Simulation summary

Mn3BeTe4 (space group Cm) / HSEsol / net magnetization: 0.00 μB per atom
AlB2-type CrB2 (space group P6/mmm), +1.5% biaxial strain in the (11-20) plane / LDA / net magnetization: 0.33 μB per atom
Mn2BaSb2 (space group I4/mmm), uniaxial strain ∥ [100]: +2% / r²SCAN (remark: not the ground state) / net magnetization: 1.87 μB per atom
Co2EuP2 (space group I4/mmm) / HSE06 / net magnetization: 1.78 μB per atom
Ni3W (space group R-3m) / HSE12s / net magnetization: 1.24 μB per atom
GaAl2Co9 (space group Immm) / HSEsol (remark: doubtful: the cell isn't fully relaxed) / net magnetization: 1.33 μB per atom
BiFe2SbO8 (space group Immm) / r²SCAN / net magnetization: 0.00 μB per atom
ordered EuMgSi0.5Ge0.5 (space group Pmc21) / GGA-PBEsol / net magnetization: 2.33 μB per atom
MnHgSSe (space group Cm) / optB88-vdW (remark: not the ground state) / net magnetization: 1.25 μB per atom
FeB-type MnB, biaxially strained by +2% in the (100) plane / r²SCAN / net magnetization: 1.04 μB per atom [experiment: unstrained MnB (Pnma): saturation moment per atom = 0.93 μB (VSM)]
MnNi (space group R-3m) / LDA / net magnetization: 0.00 μB per atom
SrCuO6I (space group P312), +0.75% uniaxial strain along [1-100] / HISS / net magnetization: 0.22 μB per atom
Ba2GdTaO6 (space group Fm-3m), on the lattice of Ba2ScTaO6 / GGA-PBEsol / net magnetization: 0.70 μB per atom
Fe2GdSi2 (space group I4/mmm) / PBEsol+U / net magnetization: 0.00 μB per atom
RuLaBa2O6 (space group P-1), P = 4 GPa / HSE06 (remark: not the ground state) / net magnetization: 0.30 μB per atom
Ag5Co (space group Cmmm) / r²SCAN (remark: not the ground state) / net magnetization: 0.32 μB per atom
ZrCo2Sn (space group I4/mmm) / BEEF-vdW / net magnetization: 0.50 μB per atom [experiment: ZrCo2Sn (Fm-3m): saturation moment per atom = 0.45 μB (polycrystal, SQUID magnetometry)]
CuF3 (space group C2/m), biaxially strained by -2.4% in the (001) plane / HSE06+D3(BJ) / net magnetization: 0.50 μB per atom
Ga2In2Co2Fe (space group Fmmm) / HISS / net magnetization: 0.91 μB per atom
Rh2CaO6 (space group P-31m) / LDA / net magnetization: 0.00 μB per atom
Pd3VSc2 (space group P2/m) / PBEsol+SOC / net magnetization: 0.49 μB per atom
CuCrTe4 (space group P2/m), biaxially strained by +1.5% in the (100) plane / r2SCAN+rVV10 / net magnetization: 0.49 μB per atom
tetrataenite (FeNi) / TPSS / net magnetization: 1.63 μB per atom [experiment: FeNi (alloy, Fm-3m): saturation moment per atom = 1.64 μB (magnetic induction)]
CoBa3O6 (space group C2/m) / HSE06 / net magnetization: 0.30 μB per atom
NbMnRu2 (space group P4/mmm) / r²SCAN / net magnetization: 1.00 μB per atom
VRb2F4 (space group I4/mmm) / EV93 / net magnetization: 0.00 μB per atom
Al4CoAg3 (space group P4/mmm) / GGA-PBEsol / net magnetization: 0.06 μB per atom
FeLiF6 (space group R-3), [0001], [11-20] shear strain component = +3.6% / GGA-PBEsol / net magnetization: 0.38 μB per atom
MnCuAs (space group P4/nmm), biaxially strained by -3% in the (001) plane / HSE06 (remark: not the ground state; doubtful: it relaxed to a cell whose proportions differ from the given one's by over 8%) / net magnetization: 1.61 μB per atom
D019 GaFe3 / LDA / net magnetization: 1.31 μB per atom
VAu (space group P4/nmm) / v2-sregTM / net magnetization: 0.36 μB per atom
BaCuAuF6 (space group C2) / HSE03 / net magnetization: 0.00 μB per atom